Calculated properties

Crystal & Space group & Case & Method & Remark & Result & observed \\
\hline
MnCoS$_{2}$ & P$\bar{4}$m2, No. 115 & - & r²SCAN+SOC & - & density of states N(E) averaged over approximately E$_{F}$ ± 0.2 eV 0.581 states/eV per atom & - \\
cristobalite-type aluminium orthophosphate & I$\bar{4}$, No. 82 & +0.75% uniaxial strain parallel to [100] & DFT (PBEsol) & - & lowest optical phonon frequency at Γ (imaginary shown as negative) 106.9 cm-1 & - \\
HfIrCo$_{4}$ & F$\bar{4}$3m, No. 216 & - & r²SCAN+rVV10 & - & magnetic moment per atom 1.20 μ_B/atom & - \\
digallium trisulfide & C2/m, No. 12 & - & DFT-LDA & without LO-TO splitting & top zone-centre optical mode 411 cm-1 & Ga2S3 (Cc): highest zone-centre phonon = 407 cm⁻¹ (powder, Raman scattering) \\
Zr$_{2}$Te$_{3}$SeCl$_{4}$ & Cm, No. 8 & +3% shear deformation between [100] and [010] & PET-MAD-S 1.6 (machine-learned potential) & without LO-TO splitting & top zone-centre optical mode 273 cm-1 & - \\
YSI & Pmmn & - & SCAN+rVV10 & - & average volume per atom 34.2 Å^3/atom & - \\
CsAlC$_{2}$S$_{3}$O$_{3}$ & P1, No. 1 & - & DD-RSH-CAM & - & calculated VBM–CBM gap 4.29 eV & - \\
Mg3Cu2Se5 & R-3m & - & r2SCAN meta-GGA & - & ΔE$_{f}$ -0.80 eV per atom & - \\
ZrV$_{2}$B$_{2}$ & I4/mmm, No. 139 & - & HSE06 hybrid DFT & - & calculated VBM–CBM gap 0.00 eV & - \\
MoPt$_{2}$Al & P4/mmm, No. 123 & - & r2SCAN meta-GGA & - & lowest optical phonon frequency at Γ (imaginary shown as negative) 80.07 cm-1 & - \\
Ag2AuSn2 & P3m1 & - & SOGGA & - & average volume per atom 21.0 Å^3/atom & - \\
SnMo3S6Te2 & P3m1 & - & rVV10 & - & average volume per atom 21.5 Å^3/atom & - \\